[GGA-PBEsol] SnTi2Ca2O8 (C2/m), uniaxial strain ε = +3% along [001] (remark: doubtful): hole effective mass (harmonic mean over directions) = 2.510 m_e
[r2SCAN+D3(BJ)] C2H5NO2 (P21), at 4 GPa: volume = 6.7 Å³ per atom [experiment: C2H5NO2 (P21) at ambient pressure: volume = 7.89 Å³/atom (290 K, diffraction)]
[r²SCAN] Sc2Cu4SiGeC2 (Amm2): DOS near EF (about ±0.2 eV) = 0.402 states/eV per atom
[GGA-PBEsol] L12 AlNi3, uniaxial strain ε = +1.6% along [111]: volume = 11.0 Å³ per atom
[r2SCAN50] antiperovskite SnCa3O, at 0.5 GPa: calculated direct gap Eg,dir = 2.400 eV
[PET-OMat-S (machine-learned potential)] CdPtPd2 (P4/mmm): lowest optical-branch frequency at the BZ center (negative for an imaginary mode) = 108.9 cm-1
[r²SCAN] AlTaK2O6 (Fm-3m): DOS near EF (about ±0.2 eV) = 0.585 states/eV per atom
[r²SCAN] CdZnO2 (I41/amd), at 5 GPa: lattice parameter along the a axis = 4.528 Å, length of lattice vector c = 8.774 Å, theoretical density = 7.745 g/cc, mean NN distance = 2.082 Å, minimum distance from O to its nearest neighbors = 2.019 Å, longest O bond length in the first coordination shell = 2.368 Å
[DD-r2SCANH] Ge4Se3Te (Pm), uniaxial strain ε = +1.6% along [010]: calculated Eg = 0.99 eV
[SCAN] ZrGeO4 (Cmmm): electron band mass = 0.39 m_e
[GGA-PBEsol] SrB2PbO6 (R-3), +1.5% biaxial strain parallel to (0001): strain energy per atom = 3.027 meV per atom, average in-plane stress (tensile positive) = 2.722 GPa
[GGA-PBEsol] infinite-layer CuSrO2 (P4/mmm), at 4 GPa: volume = 12.5 Å³ per atom
[HSE06] Tl2K3Br5 (I4/mmm): calculated direct gap Eg,dir = 3.457 eV
[GGA-PBEsol] NiTaTi2 (P4/mmm): calculated Eg = 0.00 eV
[HISS] Hf2SrBaO6 (R3m): calculated Eg = 6.13 eV
[HSEsol] Zn2Cu3Cd3Ba8 (P1): DOS near EF (about ±0.4 eV) = 0.778 states/eV per atom
[r²SCAN] MnNi3S4 (P-43m): lattice parameter along the a axis = 5.106 Å, theoretical density = 4.482 g/cc, mean NN distance = 2.158 Å
[r²SCAN] WTaS5 (C2/c): minimum distance from S to its nearest neighbors = 2.314 Å, longest S bond length in the first coordination shell = 2.956 Å
[HSE06] KAsH4 (C2): calculated Eg = 2.84 eV
[GGA-PBEsol] Sn2Cu4Ba2SeS5Te2 (P1) (remark: doubtful): electron band mass = 0.78 m_e
[r²SCAN] GaCu2PtSc4 (R-3m): compression modulus = 106 GPa
[MACE-MPA-0 (machine-learned potential)] Ti5C4N (Immm): compression modulus = 284 GPa
[HSE06] Pb2BaCs2Te4 (C2/m): minimum distance from Ba to its nearest neighbors = 3.471 Å, longest Ba bond length in the first coordination shell = 3.500 Å
[GGA-PBEsol] CdHgMg2Se4 (P31m): ΔEf = -0.79 eV/atom